Calculated properties

BEEF-vdW predicts that Pb2ScNbO6 [P4/mmm] has an energy of formation of -2.34 eV/atom. PET-MAD-S 1.6 (machine-learned potential) predicts that 2H-CuInO2 has a volume of 13.6 Å³/atom. In experiments on CuInO2 (R-3m), the volume is 13.60 Å³/atom (diffraction). DFT-HSE06 predicts that Pt3CoO6 [Cmmm] (at 2 gigapascals) (remark: not the ground state) has a longest distance from O to its first shell of neighbours of 2.164 Å and a change in volume of -0.851 %. GW (G0W0@r2SCAN) predicts that Ag2Se3Mo3O16 [C2] has a calculated smallest direct gap of 4.224 eV. DFT-HSE06 gives CuRb3I2 [Immm] a calculated smallest direct gap of 2.723 eV. DFT-r2SCAN predicts that ZrK2ClI3Br2 [Cm] (remark: doubtful) has a hole mass (harmonic mean over directions) of 1.240 m_e. DFT-HSE06 gives W4ZrSc [F-43m] a calculated band gap of 0.00 eV. optB88-vdW predicts that ZnMgO2 [Pmmn] (ε_biax = +2% in the (100) plane) has a volume of 10.1 Å³/atom. r2SCAN-L predicts that PtMn [Pmma] (remark: not the ground state) has a volume of 15.3 Å³/atom. When PtMn (P4/mmm) is measured, the volume is 14.66 Å³/atom (diffraction). DFT (LDA) predicts that TaRbSBr4 [C2] has a volume of 28.0 Å³/atom. AM05 predicts that La2NiZn [Amm2] has a density of states within about 0.2 eV of the Fermi level of 1.095 states/eV per atom and a mean Fermi velocity of 2.404 10⁵ m/s. DFT-HSE06 predicts that Ca3Zn3BiAs2H3 [R3] has a calculated smallest direct gap of 2.139 eV. PET-OMat-S (machine-learned potential) predicts that RuTaAs [F-43m] (ε_biax = +3% in the (111) plane) has a volume of 18.3 Å³/atom. DFT-PBEsol predicts that Na2RbH3 [Immm] (uniaxially strained by +1.5% along [001], zero transverse strain) has an energy relative to the unstrained cell of 0.438 meV/atom and a uniaxial stress, positive in tension of 0.511 GPa. PBEsol+DMFT predicts that TiLi2Se3 [Imm2] has a largest lasting moment of a d shell in the paramagnet of 0.034 μB and a largest instantaneous moment of a d shell of 1.476 μB. DFT-PBEsol predicts that MgAgZn2 [Cmmm] has a lowest optical phonon at the zone centre (negative if imaginary) of 36.61 cm⁻¹. DFT-r2SCAN gives Rb3TeH [Pm-3m] a density of 3.625 g/cm³, a mean distance to the nearest neighbour of 3.036 Å, a lattice constant a of 5.608 Å and a mean distance from the Rb site to its 2 nearest neighbours of 2.804 Å. DFT-PBEsol predicts that ZnMg3O4 [I-42m] has a calculated band gap of 2.71 eV. DFT-HSE06 gives Ga2InBPN3 [Cm] a calculated band gap of 0.66 eV. HSE12 predicts that AlGaMgSeS2Te [P1] (ε_biax = +0.8% in the (001) plane) has a calculated smallest direct gap of 3.327 eV, an energy relative to the unstrained cell of 0.466 meV/atom and a mean in-plane stress, positive in tension of 0.363 GPa. DFT-PBEsol predicts that Ag2Al2Se3S [Cm] (at 2 gigapascals) has a volume of 19.5 Å³/atom. PBEsol on HSE06 bands with spin–orbit coupling gives ScAlN2 [P4/mmm] (-0.8% biaxial strain in the (001) plane) an electron mobility at 300 K (mean over directions) of 329.4 cm²/(V s), an electron mobility at 300 K (in the strained plane, on average) of 467.2 cm²/(V s), an electron mobility at 300 K (normal to the strained plane) of 53.83 cm²/(V s), a hole mobility at 300 K (mean over directions) of 209.8 cm²/(V s), a hole mobility at 300 K (in the strained plane, on average) of 274.2 cm²/(V s) and a hole mobility at 300 K (normal to the strained plane) of 81.10 cm²/(V s). MS-B86bl gives Zn4CuAu2 [R-3m] (remark: doubtful: it includes the strain energy of another functional's geometry) an energy of formation of -0.18 eV/atom. DFT-r2SCAN predicts that HgSnAs2 [I-42d] (remark: without LO-TO splitting) has a top optical phonon of 225 cm-1. DFT-HSE06 gives Re4S4Te3Se [R3m] (ε_biax = +1% in the (0001) plane) a calculated smallest direct gap of 1.049 eV, an energy relative to the unstrained cell of 2.264 meV/atom and a mean in-plane stress, positive in tension of 1.868 GPa. Stillinger-Weber (force field) gives zinc-blende ZnS [F-43m] (+1% biaxial strain in the (111) plane) a volume of 19.9 Å³/atom. When unstrained ZnS (F-43m) is measured, the volume is 19.09 Å³/atom (diffraction). TM gives Ce2O2Te [P-3m1] a net moment of 0.40 μB/atom. PBEsol+DMFT predicts that orthorhombic PdSi (uniaxial strain ε = -2.4% along [001]) has a largest lasting moment of a d shell in the paramagnet of 0.000 μB, a largest instantaneous moment of a d shell of 0.780 μB and a mass enhancement of the quasiparticles of 1.012. DFT-r2SCAN gives Zn4MgS3Se2 [R3m] (uniaxial strain ε = +1.2% along [1-100]) a lowest optical phonon at the zone centre (negative if imaginary) of 40.26 cm⁻¹. DFT-r2SCAN predicts that B2AsN [P-4m2] (ε_biax = +0.5% in the (001) plane) has a lowest optical phonon at the zone centre (negative if imaginary) of 324.1 cm⁻¹. MACE-MPA-0 (machine-learned potential) predicts that AgScSeTe [R-3m] (at 1 gigapascals) has a volume of 24.9 Å³/atom. DFT-HSE06 predicts that Cu3RhAg [P2/m] has a volume of 13.6 Å³/atom.